First-principles data

formula & space group & system & method & remark & result & measured \\
\hline
chalcopyrite MgSiN2 & I-42d & - & PBE0@PBE & - & computed band gap 5.44 eV & MgSiN2 (Pna21): band gap = 5.6 eV (X-ray emission and absorption) \\
Cu2O & #224 & (111) face, 4.9 Å thick film & PBEsol & - & ionization energy 5.25 eV & ionisation energy = 5.78 eV ((111) face, 90 K, 6 eV laser photoemission) \\
γ-GaSe & - & As_{Se} (site 1 of 2), 1-in-14 doping, with -1% equibiaxial strain parallel to (0001) & PBE+D3(BJ) & - & substitution energy 1.49 eV & - \\
brookite TiO2 & Pbca & (010) surface, 4.6 Å film & rigid-ion Morse (force field) & - & surface energy 1.71 J/m² & TiO2 (brookite, Pbca): mean surface energy = 1 J/m² (calorimetry) \\
K2Na3Cl5 & #139 & - & PBE+D3 & doubtful: it includes the strain energy of another functional's geometry & formation energy -1.98 eV per atom & - \\
HfZrS4 & C2/m & - & PBE+rVV10L & - & computed smallest direct gap 0.707 eV & - \\
L11 PtAg & #166 & (11-20) face, 6.9 Å thick film & SevenNet-0 (machine-learned potential) & - & surface energy 1.48 J/m² & - \\
NiClI & #160 & 2D form, number of layers: 3 & HSE03 & doubtful: the run may have ended in a false, metastable or unconverged electronic or spin state & largest spin moment on one atom 1.545 μB & - \\
HfSn3Se2S6 & C2/m & - & PBE+D3(BJ) & - & hole mass (harmonic mean over directions) 0.389 m_e; shear modulus (Hill average) 21.25 GPa; Young's modulus (Hill average) 52.91 GPa; highest zone-centre vibration of the computed cell 318.3 cm⁻¹; energy of mixing from Sn2SeS3 and Hf2SeS3 in the P-3m1 structure 52.10 meV/atom; Poisson's ratio (Hill average) 0.245 & - \\
AlGaN2 & P-4m2 & (100) surface, 4.7 Å film & PBE+D3(BJ) & - & ionization energy 5.28 eV & - \\
WMoS3Se & #156 & - & r2SCAN & - & computed widest gap near the Fermi level 0.866 eV; computed gap between filled and empty levels 0.866 eV & - \\
SrHfRu4Si4 & #12 & - & PET-MAD-S 1.6 (machine-learned potential) & - & lowest optical phonon at the zone centre (negative if imaginary) 35.78 cm⁻¹ & - \\
L12 MnNi3 & Pm-3m & (111) surface, 8.2 Å film & revPBE & - & computed band gap 0.00 eV & bulk MnNi3 (ordered fcc, Pm-3m): band gap = 0 eV (metallic, no gap) \\
BiSbTe3 & - & 2D form & PBE+D3(BJ) & - & computed widest gap near the Fermi level 0.457 eV; computed gap between filled and empty levels 0.457 eV & - \\
In2GaP3 & #156 & Pb_{Ga} (site 1 of 2), 1 out of 6 & r2SCAN & doubtful & net spin moment of the cell 0.307 μB; largest spin moment on one atom 0.029 μB & - \\
3R-Nb2CS2 & - & Ta_{Nb}, doped with 25% tantalum & LDA & - & density of states within about 0.4 eV of the Fermi level 0.286 states/eV per atom & - \\